PbCdI3 (P-3m1, No. 164) was studied in HSE06, where its calculated least direct gap equals 2.48 eV. The (100) surface of ZrSb (P213) was studied in PET-MAD, on a structure that it relaxed and DFT didn't, where its adsorption energy of H by a learned potential, which relaxed the structure equals -0.69 eV. Within r2SCAN, BiCd2GaO6 (R3) is found to have a formation energy of -1.32 eV per atom. BaLu11Ir12 (P4/mmm, No. 123) was studied in r2SCAN, where its volume equals 19.1 Å³ per atom. Within band alignment in G0W0 (on r²SCAN's bands), the (0001) facet of lutetium oxychloride (LuOCl) (R-3m, No. 166) is found to have an ionisation energy by G0W0 of 9.49 eV and an electron affinity by G0W0 at the most stable face of 2.55 eV. Within r²SCAN+rVV10, the (100) facet of Ba2IrPtGa2 (P21, No. 4) is found to have a surface energy of 0.92 J/m². When Na2SnO3 (C2/c) is measured, the band gap is 4.2 eV (powder, diffuse reflectance at room temperature). Within HSE06, sodium stannate (Na2SnO3) (C2/c, No. 15) is found to have a calculated least direct gap of 4.43 eV and a calculated band gap with spin-orbit coupling of 4.39 eV. The (331) facet of Li2PtSb (F-43m, No. 216) was studied in r2SCAN, where its surface energy equals 0.73 J/m².